DFT results

zinc-blende MgSe (space group F-43m, No. 216), (110)-plane biaxial strain: -0.75% by SCAN -> mean atomic volume 25.9 Å3/atom
rubidium lithium aluminum fluoride Rb2LiAlF6 (space group P-3m1, No. 164), (11-20)-plane biaxial strain: -2% by r²SCAN -> mean atomic volume 14.2 Å3/atom
calcium magnesium silicide Ca5Mg3Si4 (space group P-43m, No. 215) by r²SCAN -> mean atomic volume 26.8 Å3/atom
silver aluminum tin sulfide AgAlSnS4 (space group I-4, No. 82) by BEEF-vdW -> mean atomic volume 25.3 Å3/atom
Ca-Rh-Cu-Ga compound Ca2RhCuGa (space group Imm2, No. 44), under 1 GPa by HSE -> mean atomic volume 20.7 Å3/atom
As1 Ga4 P1 Sb2 (space group I-4, No. 82), under uniaxial strain of +1% in the [100] direction by HSE -> mean atomic volume 25.1 Å3/atom
Au-Sn compound AuSn2 (space group Pnnm, No. 58) by AM05 -> mean atomic volume 24.6 Å3/atom [measured: AuSn2 (Pbca): volume 23.72 Å³/atom (diffraction)]
zirconium cobalt phosphide ZrCo2P2 (space group P-3m1, No. 164) by r2SCAN+rVV10 -> mean atomic volume 13.8 Å3/atom
cesium potassium rubidium selenide Cs2KRbSe2 (space group P-4m2, No. 115) by r2SCAN+rVV10 -> mean atomic volume 44.6 Å3/atom
Ca2 Li1 N1 Se1 (space group P4/mmm, No. 123) by LAK -> mean atomic volume 18.8 Å3/atom
L10 FePt (space group P4/mmm, No. 123), under uniaxial strain of +1% in the [100] direction by r2SCAN+rVV10 -> mean atomic volume 13.9 Å3/atom [measured: unstrained FePt (P4/mmm): volume 13.70 Å³/atom (diffraction)]
gallium aluminum phosphide GaAl2P3 (space group Imm2, No. 44) by PET-OMat-S+D3(BJ) (machine-learned potential) -> mean atomic volume 20.2 Å3/atom
Mn-Co compound MnCo7 (space group Fm-3m, No. 225) by HSE -> mean atomic volume 12.0 Å3/atom
vanadium rhodium silicide V6RhSi (space group Pm-3, No. 200) by r²SCAN -> mean atomic volume 13.1 Å3/atom
strontium hafnium zirconium oxide Sr2HfZr2O8 (space group C2/m, No. 12) by r²SCAN -> mean atomic volume 15.3 Å3/atom
sodium lanthanum hafnium oxide NaLaHf2O6 (space group R3, No. 146) by SevenNet-l3i5 (machine-learned potential) -> mean atomic volume 13.5 Å3/atom
hafnium oxide Hf2O (space group Pnnm, No. 58) by GGA-PBEsol -> mean atomic volume 14.9 Å3/atom
Mg2 P1 Sb3 Si2 (space group C2, No. 5) by r²SCAN -> mean atomic volume 27.5 Å3/atom
Mg2GeO4 (space group Imma), +2% uniaxial strain along [001] by HISS -> mean atomic volume 10.2 Å3/atom [measured: unstrained Mg2GeO4 (Fd-3m): volume 10.01 Å³/atom (diffraction)]
N2 Si1 Zn1 (space group P3m1, No. 156) by GGA-PBEsol -> mean atomic volume 10.4 Å3/atom
CsNa2Sb (space group Fm-3m) by PET-OMat-S (machine-learned potential) -> mean atomic volume 33.8 Å3/atom
Sr-Pt-Cu-Zn compound SrPtCuZn (space group R3m, No. 160) by GGA-PBEsol -> mean atomic volume 20.9 Å3/atom
Y-Cu-Al-In compound Y6Cu2AlIn3 (space group I4mm, No. 107) by r²SCAN -> mean atomic volume 24.1 Å3/atom
Ga2 Li2 Se3 Te1 (space group C2, No. 5), (010)-plane biaxial strain: +1% by PET-OMat-S (machine-learned potential) -> mean atomic volume 25.9 Å3/atom